DFT results

M06-SX gives Pd₆InSb (space group P-6m2) a calculated band gap of 0.00 eV.

GLLB-SC predicts that Pb₂MgS₂Se (space group P-3m1) (on the lattice of Pb2CdS2Se) has a calculated band gap of 1.35 eV.

Experiment gives unstrained TaNO (C2/m) a band gap of 2.03 eV (powder, optical). HSE06 gives TaNO (space group C2/m) (-1.2% biaxial strain in the (100) plane) a calculated band gap of 3.47 eV.

M11-L gives BSi₂P (space group I-42d) a calculated band gap of 1.00 eV.

As measured, GeO2 (rutile, P42/mnm) has a band gap of 4.6 eV. r2SCAN gives alpha-PbO2-type GeO2 (space group Pbcn) a calculated band gap of 2.81 eV.

LDA predicts that CuSCO₃F₃ (space group R-3) has a calculated band gap of 1.94 eV.

HSE06 predicts that PtCu2 (space group P-62m) (on the lattice of NiCu2) has a calculated band gap of 0.00 eV.

When SrZnO2 (Pnma) is measured, the band gap is 3.95 eV (nanostructure, optical absorption edge). HSE06 predicts that strontium zinc oxide (space group Pnma) (at 4 GPa) has a calculated band gap of 4.00 eV.

HSE06 gives Nb₄Ti₂Mo₃ (space group P-3m1) a calculated band gap of 0.00 eV.

HSE06 gives SnPS3 (space group R-3) (-2% uniaxial strain along [11-20]) a calculated band gap of 2.05 eV.

r2SCAN0 predicts that RbAgS (space group P6₃/mmc) has a calculated band gap of 2.26 eV.

DSH predicts that Ca₂MnO₃ (space group Immm) has a calculated band gap of 5.57 eV.